| Crystal | Symmetry | System | experiment | Functional | Remark | Atomic volume [Å^3/atom] |
|---|---|---|---|---|---|---|
| tetragonal SrMo2Si2C | P4/mmm | - | - | PET-OMAD-S (machine-learned potential) | - | 16.1 |
| trigonal TaPt2SSe5 | P3m1 | - | - | HSE06+D3(BJ) | - | 19.7 |
| monoclinic SrCaY2Au4Zn4 | C2/m | - | - | SG4 | - | 21.6 |
| La2Co4ZnGe3 | P-4m2 | - | - | DFT-HSE06 | - | 16.5 |
| orthorhombic Zr-Ni-Cu compound Zr4NiCu | Cmmm | - | - | DFT-HSE06 | - | 18.9 |
| orthorhombic Sm-Ir-Pt compound SmIrPt | Imma | - | - | SevenNet-l3i5 (machine-learned potential) | - | 19.1 |
| KRbMg3GeP4 | P2 | - | - | DFT (LDA) | - | 23.9 |
| InAl3Sb3As | P3m1 | - | - | DFT-r2SCAN | - | 29.1 |
| tetragonal barium gold cadmium germanide (BaAuCdGe2) | I-4m2 | - | - | LAK | - | 25.3 |
| orthorhombic tridymite (silicon(IV) oxide) | C2221 | -0.5% biaxial strain in the (001) plane | unstrained SiO2 (C2221): volume 15.08 Å³/atom (diffraction) | Tersoff (force field) | - | 15.6 |
| tetragonal indium bismuth antimonide (In4BiSb3) | I4mm | - | - | vdW-DF-cx | doubtful: it relaxed to a cell whose proportions differ from the given one's by over 8% | 28.2 |
| Ga3SeS | P2/m | - | - | DFT (LDA) | - | 19.0 |
| monoclinic Mg6TeS5 | Cm | - | - | DFT-r2SCAN | - | 24.3 |
| cubic barium tin lead oxide (Ba2SnPbO6) | Fm-3m | - | - | DFT (LDA) | - | 14.7 |
| cubic lithium scandium carbide (LiScC) | F-43m | +1% uniaxial strain along [111] | - | SCAN | - | 12.5 |
| tetragonal francium cesium tantalum oxide (FrCs2TaO4) | I-42m | - | - | HISS | - | 26.3 |
| tetragonal LaRu2SiAs | I4mm | +0.5% biaxial strain in the (001) plane | - | MS-B86bl | - | 18.1 |
| tetragonal Rb2Ca2SbBi | P4mm | -3% uniaxial strain along [100] | - | r2SCAN+D4 | - | 40.9 |
| K3ScCl6 | R-3 | +1.6% uniaxial strain along [0001] | - | MACE-MPA-0 (machine-learned potential) | - | 32.1 |
| orthorhombic InAl2NAs2 | Imm2 | -1.5% biaxial strain in the (100) plane | - | DFT-r2SCAN | - | 19.3 |
| Al2CS | P-4m2 | - | - | DFT-r2SCAN | - | 15.2 |
| tetragonal barium beryllium nitride (Ba2BeN2) | I4/mmm | - | - | revTPSS | - | 20.4 |
| trigonal Sr-Zr-Ag-Zn compound SrZrAg2Zn2 | P-3m1 | - | - | DFT-PBEsol | - | 21.3 |
| tetragonal silver mercury aluminum telluride (AgHg2AlTe4) | I-42m | - | - | r2SCAN+rVV10 | - | 32.4 |